First-principles data

With HSE03, we obtain for MgCdSeS (Pmm2) (-2.25% biaxial strain in the (001) plane) a cell volume per atom of 19.9 Å³ per atom.
Calculations on orthorhombic V$_{2}$Pd (Fmmm) with PBEsol yield a cell volume per atom of 13.5 Å³ per atom.
Calculations on tetragonal lead titanium oxide (-3.6% uniaxial strain along [100]) with r2SCAN yield a cell volume per atom of 13.3 Å³ per atom. In the lab, unstrained PbTiO3 (P4mm) shows a volume of 12.66 Å³/atom (90 K, diffraction).
With PBEsol, we obtain for monoclinic Cd$_{2}$Hg$_{2}$SSe$_{3}$ (Pm) a cell volume per atom of 27.6 Å³ per atom.
Calculations on monoclinic Ti$_{5}$Al$_{2}$ (C2/m) with SCAN+rVV10 yield a cell volume per atom of 16.5 Å³ per atom.
Calculations on rhombohedral Sc$_{2}$TeS (R3m) (-1% biaxial strain in the (11-20) plane) with PET-OMat-S (machine-learned potential) yield a cell volume per atom of 21.0 Å³ per atom.
With PET-MAD-S 1.6 (machine-learned potential), we obtain for FrBiN2 (Fd-3m) a cell volume per atom of 26.8 Å³ per atom.
Calculations on monoclinic Nb$_{9}$Fe$_{2}$Ru (C2/m) with PBEsol yield a cell volume per atom of 15.8 Å³ per atom.
Calculations on Ga2Al2BAs5 (R3m) with LDA yield a cell volume per atom of 20.5 Å³ per atom.
Calculations on tetragonal Mo$_{2}$Ag$_{2}$Cu (I4mm) (at 12 GPa) with r2SCAN yield a cell volume per atom of 14.4 Å³ per atom.
With Stillinger-Weber (force field), we obtain for tetragonal CdHgS$_{2}$ (P$\bar{4}$m2) (2 + 2 superlattice) a cell volume per atom of 25.0 Å³ per atom.
Calculations on MgZrRhCu (F-43m) with LDA yield a cell volume per atom of 15.6 Å³ per atom.
With r2SCAN, we obtain for Y3AgAl3Ge2 (P-62m) a cell volume per atom of 20.4 Å³ per atom.
With PBEsol, we obtain for hexagonal Hf$_{2}$CSb (P6$_{3}$/mmc) a cell volume per atom of 16.9 Å³ per atom.
With r2SCAN+D3(BJ), we obtain for rhombohedral NbSe$_{2}$H (R3m) a cell volume per atom of 16.8 Å³ per atom.
Calculations on monoclinic strontium hafnium oxide (C2/m) with r2SCAN yield a cell volume per atom of 15.1 Å³ per atom.
With PET-OMat-S+D3(BJ) (machine-learned potential), we obtain for tetragonal Sn$_{3}$GeO$_{8}$ (P$\bar{4}$m2) (-2% biaxial strain in the (110) plane) a cell volume per atom of 12.9 Å³ per atom.
With PBEsol, we obtain for monoclinic Cd$_{5}$ZnSeS$_{3}$Te$_{2}$ (Cm) (-2% biaxial strain in the (010) plane) a cell volume per atom of 26.7 Å³ per atom.
With r2SCAN, we obtain for monoclinic MgHf$_{2}$In$_{3}$ (P2/m) a cell volume per atom of 21.3 Å³ per atom.
Calculations on cubic InCuSb (F$\bar{4}$3m) with r2SCAN yield a cell volume per atom of 22.1 Å³ per atom.
With r2SCAN, we obtain for orthorhombic AlB$_{4}$N$_{5}$ (Imm2) (at 3 GPa) a cell volume per atom of 6.7 Å³ per atom.
Calculations on rhombohedral In$_{3}$GaSe$_{3}$S (R3m) with HSE06+D3(BJ) yield a cell volume per atom of 26.3 Å³ per atom.
With r2SCAN+D3(BJ), we obtain for hexagonal NaSnP (P6$_{3}$mc) a cell volume per atom of 24.8 Å³ per atom.
With HSE06+D3(BJ), we obtain for ZrSnPt3Se10 (P3m1) a cell volume per atom of 21.1 Å³ per atom.